Computed values

formula	symmetry	functional	refractive indices for light polarised (across c)	refractive indices for light polarised (along c)	measured
carbonyl sulfide	R3m	r²SCAN and r²SCAN+rVV10	1.459	1.825	COS (R3m): refractive index 1.574 (film, at 670 nm, 50 K, two-angle laser interferometry)